First-principles data

Mo₂Ag₃CuTe₈ (F222), +1% (010) biaxial strain / HSE06 / computed energy gap 0.53 eV
BiIn₅Au₆ (R32), uniaxially strained by +1.5% along [1-100] / PET-OMAD-S (machine-learned potential) / ΔE vs. the undeformed cell 0.378 meV per atom / tension-positive uniaxial stress 0.371 GPa
SnFe₇ (I4/mmm) / HSE06 (remark: doubtful: it includes the strain energy of another functional's geometry) / formation enthalpy 0.08 eV per atom
PbSrBa₂S₄ (P2/m) / PBEsol / formation enthalpy -1.75 eV per atom
tetragonal InTe (I4/mcm), -2.4% biaxial strain in the (100) plane / LDA / volume per atom 28.7 Å³ per atom [experiment: unstrained InTe (Fm-3m): volume 29.22 Å³/atom (diffraction)]
GeSc₂Se₄, atomically thin sheet / r2SCAN+rVV10 / average nearest-neighbor distance ⟨dNN⟩ 2.626 Å / separation of the outermost nuclei along the surface normal 10.58 Å / lattice parameter a 3.809 Å / ⟨dNN⟩ (Sc site, 6-fold coordination) 2.714 Å
MnCu₂SiS₃Se (Cm), lattice parameters set to Cu₂CdSiS₃Se values / HSE06 / net spin moment 0.62 μ_B/atom
In₂S₃ (R-3m) / r2SCAN+D3(BJ) / computed smallest valence-to-conduction band gap at the same k-point 1.409 eV [experiment: In2S3 (β, I41/amd): smallest direct gap 2.0 eV (300 K, optical)]
VTiGe (P-62m) / PBEsol / volume per atom 14.7 Å³ per atom
Ti₃N₂ (R-3c) / LDA (remark: doubtful: it includes the strain energy of another functional's geometry) / formation enthalpy -1.80 eV per atom
GaInS₃ (Cmc2₁), uniaxially strained by -1% along [001] / TASK / computed energy gap 3.11 eV [experiment: unstrained GaInS3 (P61): band gap 2.73 eV (imaging spectroscopic ellipsometry)]
HgKO (C2/m) / PBEsol / ⟨dNN⟩ (O site, 7-fold coordination) 2.685 Å
Lu3O (P63/mcm), +0.8% biaxial strain in the (10-10) plane / r²SCAN / volume per atom 21.7 Å³ per atom
Ir₂USi₂ (P4/nmm) / PBEsol (remark: not the ground state) / volume per atom 16.2 Å³ per atom [experiment: volume 16.25 Å³/atom (diffraction)]
InNi₄Gd (F-43m) / PBEsol+U / density of electronic states g(E) within roughly 0.2 eV on either side of the Fermi level 0.685 states/eV per atom / spin polarization near EF 8.33 % / largest local magnetic moment (spin contribution) 7.044 Bohr magnetons
MgHg3S4 (R3m) / HSE06 / formation enthalpy -0.54 eV per atom